Formula; Space group; System; experimental value; Functional; Remark; Result
MnPd2Au; P4/mmm; -; -; r2SCAN; -; formation energy per atom -0.42 eV atom⁻¹
AlInZnZr; Pmmm; neutral In on the Al site (In_Al), supercell of 32 atoms; -; HSE06; -; DOS within ~0.4 eV of EF 0.224 states/eV per atom
CaPd2Sc2; P4/mbm; -; -; PBEsol; -; bulk modulus 78 GPa
B6P5Sb; Cm; substitutional Ge impurity at the P site (Ge_P) (site 4 of 5), 1 of 10 replaced; -; r2SCAN; -; ΔE_sub 1.89 eV
ordered Ca3Sn0.75Si0.25O; P4/mmm; -; -; MACE-MPA-0 (machine-learned potential); -; "shear modulus (VRH average) 43.86 GPa; E_VRH 105.8 GPa; ω_max(Γ) of the simulation cell 338.5 1/cm; Poisson's ratio (Voigt–Reuss–Hill average) 0.206; isotropic aggregate VP 5.910 km s⁻¹; transverse sound velocity vt of the polycrystalline aggregate 3.598 km s⁻¹"
Au3CuIn8; P422; -; -; r2SCAN; -; "volumetric mass density 10.12 g/cm³; ⟨dNN⟩ 2.841 Å; lattice parameter a 6.813 Å; unit-cell edge length c 5.562 Å; average distance between Au and its 10 nearest neighbours 2.914 Å; average distance between Cu and its 10 nearest neighbours 2.853 Å"
Ag2CuAl2; R3m; (11-20) surface, 4.3 Å film; -; HSE06; -; workfunction 4.13 eV
AsLa8Si5; I-4; neutral As on the Si site (As_Si) (site 1 of 2), 28-atom cell, μi = μi(pure element); -; r2SCAN; -; defect formation energy -1.86 eV
Mo6TaTi2; C2/m; neutral Mo monovacancy (V_Mo) (14-fold site), supercell of 27 atoms; -; LDA; -; DOS within ~0.4 eV of EF 0.984 states/eV per atom
SSeZr3; Cmcm; -; -; PET-MAD-S 1.6 (machine-learned potential); -; "transverse sound velocity vt of the polycrystalline aggregate 2.672 km s⁻¹; Debye temperature (elastic) 319.6 K"
BiO4V(100) surface; C2; 6.3 Å thick film; -; PBEsol; -; ionisation energy 8.19 eV
Fe2CoNi4; I4/mmm; (110) surface, 3.5 Å film; -; MACE-MPA-0 (machine-learned potential); -; γ_surf 2.18 J m-2
ordered Mg0.25Hg0.25Zn0.5Te0.5Se0.5; P1; -; -; PET-MAD-S 1.6+D3(BJ) (machine-learned potential); -; formation energy per atom -0.71 eV atom⁻¹
NbPd6Zn; P4/mmm; -; -; PBEsol+DMFT; -; "largest paramagnetic-state d-shell local moment at long times 0.076 μ_B; largest instantaneous d-shell magnetic moment 1.734 μ_B"
Rh3Sc2Y; P4/mmm; substitutional Ir impurity at the Rh site (Ir_Rh) (13-fold site), 1 of 12 replaced; -; PET-OMAD-S (machine-learned potential); -; ΔE_sub 0.02 eV
CoNi4Pd3; I4/mmm; -; -; SOGGA; -; net magnetization 0.71 μ_B/atom
Pb2GeTeSe2; C2/m; -; -; PBEsol; -; average distance between Se and its 6 nearest neighbours 2.984 Å
ordered CoSbTe0.5S0.5; P2_1; -; -; OFR2; doubtful: it includes the strain energy of another functional's geometry; mixing energy relative to CoSbS and CoSbTe in the P21/c structure 63.74 meV atom⁻¹
Ca2Cu2Sn(010) surface; C2/c; 5.6 Å thick film; -; r2SCAN; -; γ_surf 0.80 J m-2
CaGeZn; P6_3/mmc; neutral Zn on the Ge site (Zn_Ge), supercell of 24 atoms; -; r2SCAN; -; "average outward breathing displacement of the defect's nearest neighbours -0.024 Å; largest displacement magnitude among host-lattice atoms 0.024 Å"
AsCaNi2Si; I4mm; -; -; PET-OMat-S (machine-learned potential); -; "shear modulus (VRH average) 50.61 GPa; E_VRH 129.5 GPa; stiffness matrix element C11 180.3 GPa; stiffness matrix element C12 39.99 GPa; stiffness matrix element C13 68.94 GPa; stiffness matrix element C33 165.1 GPa"
Ga2Pt9Y; P4/mmm; neutral Pt monovacancy (V_Pt) (site 2 of 4), supercell of 24 atoms; -; r2SCAN; -; "average outward breathing displacement of the defect's nearest neighbours -0.068 Å; largest displacement magnitude among host-lattice atoms 0.132 Å"
Al3IrLa; I4mm; -; -; r²SCAN+D3(BJ); -; V/N 19.8 Å3/atom
Na4GaI5; C2/m; -; -; PBEsol; -; bulk modulus 18 GPa
Ta5Au; Cmmm; -; -; HSEsol; -; DOS within ~0.4 eV of EF 0.685 states/eV per atom
LaBiO2Se; P21/m; -; -; PBEsol; without LO-TO splitting; highest Γ-point phonon frequency 437 1/cm
C3N3Ti4V2; P3m1; substitutional O impurity at the N site (O_N) (site 2 of 3), with 16.7% oxygen; -; r2SCAN; -; DOS within ~0.4 eV of EF 0.450 states/eV per atom
wolframite-type GaO4Ta; P2/c; substitutional Pt impurity at the Ga site (Pt_Ga), with 25% platinum; undoped GaO4Ta (P2/c): band gap 4.61 eV (powder, diffuse reflectance); DD-r²SCANH; doubtful; calculated maximum gap around the Fermi energy 2.055 eV
Ba2F4O3W; Cc; substitutional Br impurity at the O site (Br_O) (site 3 of 3), 1 of 12 replaced; -; RS-DDH; -; "calculated maximum gap around the Fermi energy 3.488 eV; calculated energy gap between occupied and unoccupied states 3.033 eV; total magnetic moment per cell 1 μ_B; largest single-site spin moment (m_max) 0.694 μ_B"
SnSb2Te4; R-3m; Mo substituting for Sn, 1 in 4; -; r2SCAN; doubtful: it includes the strain energy of another functional's geometry; ΔE_sub 1.59 eV
CaCu2Sb2O4Se2; P-1; As substituting for Se, 1 in 8; -; r2SCAN; -; DOS within ~0.4 eV of EF 0.324 states/eV per atom
Nb4O5(001) surface; P4_2/nmc; 9.6 Å thick film; -; r2SCAN; -; DOS within ~0.2 eV of EF 0.348 states/eV per atom